First-principles data

## TaMoSeTe₃ (P3m1, No. 156)
r²SCAN+rVV10 results
remark: doubtful: it includes the strain energy of another functional's geometry
energy of formation: -0.47 eV/atom

## Pd₂B (Pnnm, No. 58), (001) biaxial strain, ε = +1.5%
r2SCAN results
density of states within about 0.2 eV of the Fermi level: 0.266 states/eV per atom
energy relative to the unstrained cell: 4.425 meV/atom
mean in-plane stress, positive in tension: 3.730 GPa

## URh2Ge2 (Fmmm)
r2SCAN results
net moment: 0.00 μB/atom

## Ne (Im3̄m, No. 229)
SCAN results
remark: doubtful
hole mass (harmonic mean over directions): 5.835 m_e

## PbMnTl₄F₁₂ (R3̄m, No. 166), at 6 GPa
PBEsol+U results
net moment: 0.17 μB/atom

## Ni₂CoTa (Amm2, No. 38), (001) biaxial strain, ε = +1.5%
r2SCAN results
density of states within about 0.2 eV of the Fermi level: 0.403 states/eV per atom
energy relative to the unstrained cell: 7.188 meV/atom
mean in-plane stress, positive in tension: 6.387 GPa

## Co₂ZrSb₂ (P3̄m1, No. 164), at 6 GPa
WC results
density of states within about 0.2 eV of the Fermi level: 0.749 states/eV per atom

## AlGaInN₃ (P4̄m2, No. 115), Pmm2 chemical order, 40% hetero-pairs
GW (G0W0 from r²SCAN) results
remark: doubtful: a label or description may not fit the structure that was computed
computed band gap: 2.19 eV

## ScSb₂O₄Cl (P4/mmm, No. 123), keeping the LuSb₂O₄Cl lattice
r2SCAN results
mean distance to the nearest neighbour: 2.314 Å
mean distance from the Sc site to its 8 nearest neighbours: 2.276 Å

## GaNi₅As (P4/mmm, No. 123)
PET-OMat-S (machine-learned potential) results
shear modulus (Hill average): 69.24 GPa
Young's modulus (Hill average): 182.9 GPa
elastic constant C11: 230.9 GPa
elastic constant C12: 126.3 GPa
elastic constant C13: 147.5 GPa
elastic constant C33: 224.9 GPa

## ordered NiS₀.₅Se₀.₅ (P4̄m2, No. 115), keeping the Pt₂SSe lattice
HSE06 results
remark: doubtful
largest spin moment on one atom: 0.006 μB

## A15 AuV₃, -2% strain applied along the [110] axis
CHGNet 0.3.0 (machine-learned potential) results
volume: 14.5 Å³/atom
expt.: unstrained AuV3 (Pm-3m): volume = 15.57 Å³/atom (diffraction)

## MgPb₃Se₄ (I4/mmm, No. 139)
GFN1-xTB (tight binding) results
bulk modulus: 82 GPa

## PtFe₃ (Cmmm, No. 65), keeping the Fe₃Ni lattice
PBEsol results
remark: doubtful
magnetocrystalline anisotropy (positive for an easy axis): 0.256 meV/atom
magnetocrystalline anisotropy per volume (positive for an easy axis): 3.778 MJ/m³

## AuGe₄ (Ccce, No. 68), (010) biaxial strain, ε = +2.4%
r2SCAN results
longest distance from Ge to its first shell of neighbours: 2.725 Å

## CoAgSn6 (R-3)
PET-OMat-S (machine-learned potential) results
volume: 24.8 Å³/atom